First-principles data

Formula, Symmetry, Case, Method, Result, measured
HgSe6Zn5, No. 6, +2% equibiaxial strain in (001), r2SCAN, theoretical smallest direct gap 1.097 eV, -
rock-salt GaN, Fm-3m, +0.8% uniaxial strain along [111], PW91, mean electron effective mass 0.22 electron masses, "unstrained GaN (P63mc): electron mass = 0.22 m_e (300 K, experimental literature value)"
Ba2FeMnO6, No. 123, -, PBEsol, density of states within about 0.2 eV of the Fermi level 0.322 states/eV per atom; spin polarisation near the Fermi level 49.99 %; shear modulus (Hill average) 102.0 GPa; Young's modulus (Hill average) 252.1 GPa; elastic constant C11 263.1 GPa; elastic constant C12 105.5 GPa, -
PbTe2Zn, No. 187, -, optB88-vdW, formation energy -0.23 eV per atom, -
K4ZnCSe, R3m, -2% biaxial strain in the (0001) plane, PET-OMat-S (machine-learned potential), "energy relative to the unstrained cell 3.009 meV/atom; mean in-plane stress, positive in tension -0.767 GPa", -
BrNi2Sb, No. 115, -, PET-OMat-S (machine-learned potential), elastic constant C44 10.17 GPa; Poisson's ratio (Hill average) 0.386; longitudinal speed of sound in a polycrystal 3.342 km/s; transverse speed of sound in a polycrystal 1.440 km/s; elastic Debye temperature 176.2 K, -
K2HF, P4/mmm, "+3% biaxial strain in the (110) plane, other dimensions held", r2SCAN, static dielectric constant 8.0, -
cubic perovskite barium metatitanate, -, -0.75% equibiaxial strain in (110), PBEsol, volume 12.5 Å³ per atom, "unstrained BaTiO3 (Pm-3m): volume = 13.14 Å³/atom (298 K, diffraction)"
Cd4Mg2S5Se, No. 156, -, GLLB-SC, mean electron effective mass 0.21 electron masses, -
Nb2O7Pb2, No. 227, -, PET-OMAD-S (machine-learned potential), volume 13.9 Å³ per atom, -
HfO4Sn, No. 115, under 20 GPa pressure, GW (G0W0@PBEsol), theoretical band gap 3.58 eV, -
WS3, Pm-3m, -1.2% biaxial strain in the (111) plane, rev-vdW-DF2, "mean in-plane stress, positive in tension -1.415 GPa", -